At the DFT (r2SCAN) level, VAu4 (I4/mmm) (-1.5% biaxial strain in the (001) plane) (remark: without LO-TO splitting) shows a highest zone-center phonon of 249 cm⁻¹. According to hybrid DFT (HSE06), PW2 (I4/mcm, No. 140) (remark: without LO-TO splitting) has a highest zone-center phonon of 409 cm⁻¹. At the DFT (r2SCAN) level, La6MnZnN2 (I4/mmm) (+2.4% biaxial strain in the (110) plane) (remark: doubtful: the cell isn't fully relaxed; without LO-TO splitting) shows a highest zone-center phonon of 307 cm⁻¹. At the hybrid DFT (HSE06) level, MnNi5 (Cmmm, No. 65) (remark: without LO-TO splitting) shows a highest zone-center phonon of 277 cm⁻¹. According to DFT (r2SCAN), AlH3Rb3Sb3Sc2 (R3, No. 146) (remark: without LO-TO splitting) has a highest zone-center phonon of 1609 cm⁻¹. According to r²SCAN+D3(BJ), Al3Ga3S3Se2Te (P31m, No. 157) (+1% isotropic strain within the (0001) plane) (remark: without LO-TO splitting) has a highest zone-center phonon of 420 cm⁻¹. At the hybrid DFT (HSE06) level, ordered Ca2PCl0.5I0.5 (R-3m, No. 166) (remark: without LO-TO splitting) shows a highest zone-center phonon of 316 cm⁻¹. At the hybrid DFT (HSE06) level, Ti2RuPdGa2 (P-6m2) (at 12 GPa) (remark: without LO-TO splitting) shows a highest zone-center phonon of 347 cm⁻¹. According to r²SCAN+D3(BJ), N2O2S3 (C2/c, No. 15) (under 6 GPa pressure) (remark: without LO-TO splitting) has a highest zone-center phonon of 1206 cm⁻¹. According to MACE-MPA-0 (machine-learned potential), Ga4Mg (I4/m, No. 87) (remark: without LO-TO splitting) has a highest zone-center phonon of 196 cm⁻¹. According to r²SCAN+rVV10, SnSe2 (R-3m) (remark: without LO-TO splitting) has a highest zone-center phonon of 252 cm⁻¹. According to DFT (r2SCAN), La2O6SnSr (R3, No. 146) (under 4 GPa pressure) (remark: without LO-TO splitting) has a highest zone-center phonon of 634 cm⁻¹. At the DFT (r2SCAN) level, Cu3Hg2Zn (P-3m1, No. 164) (remark: without LO-TO splitting) shows a highest zone-center phonon of 165 cm⁻¹. According to DFT (r2SCAN), kesterite Ag2S4SiZn (-0.8% axial strain in the [110] direction) (remark: without LO-TO splitting) has a highest zone-center phonon of 497 cm⁻¹. According to r²SCAN+D3(BJ), Zr3TiP2Te4 (Pm) (remark: without LO-TO splitting) has a highest zone-center phonon of 371 cm⁻¹. According to DFT (PBEsol), AlAuTi (Immm, No. 71) (remark: without LO-TO splitting) has a highest zone-center phonon of 354 cm⁻¹. According to DFT (PBEsol), HfO8P2Sr (P-3, No. 147) (remark: without LO-TO splitting) has a highest zone-center phonon of 1192 cm⁻¹. At the rVV10 level, ClHSZr (R3m, No. 160) (+1.2% axial strain in the [1-100] direction) (remark: without LO-TO splitting) shows a highest zone-center phonon of 1293 cm⁻¹. In experiments on unstrained ScSbNi2O6 (R3), the highest zone-centre phonon is 723 cm⁻¹ (polycrystal, unpolarised Raman). At the DFT (PBEsol) level, ScSbNi2O6 (R3) (-1.5% biaxial strain in the (11-20) plane) (remark: not the ground state; without LO-TO splitting) shows a highest zone-center phonon of 677 cm⁻¹. At the DFT (PBEsol) level, Hf2TaAlC4 (Pmmm) (remark: without LO-TO splitting) shows a highest zone-center phonon of 720 cm⁻¹. At the DFT (PBEsol) level, NbO4Sb (Cmc2_1, No. 36) (+1.6% equibiaxial strain in (001), other strain components zero) (remark: without LO-TO splitting) shows a highest zone-center phonon of 856 cm⁻¹. At the PET-MAD-S 1.6 (machine-learned potential) level, MgZrF6 (magnesium hexafluorozirconate) (R-3, No. 148) (remark: without LO-TO splitting) shows a highest zone-center phonon of 622 cm⁻¹. At the HSE06+D3 level, ClGaSe (P2_1/m, No. 11) (remark: without LO-TO splitting) shows a highest zone-center phonon of 426 cm⁻¹. According to PET-OMAD-S (machine-learned potential), Ga2Al3P3Bi2 (Imm2) (remark: without LO-TO splitting) has a highest zone-center phonon of 415 cm⁻¹.